First-principles data

WTiC₂, (11-20) film, about 8 Å thick ({110} on the underlying cubic axes), with Hf for the outermost Ti
functional: RPBE
work function: 3.83 eV

c-sodium thiophosphate
functional: PET-OMat-S+D3(BJ) (machine-learned potential)
average volume per atom: 20.1 Å³/atom
experimental value: Na3PS4 (P-421c): volume = 21.44 Å³/atom (300 K, diffraction)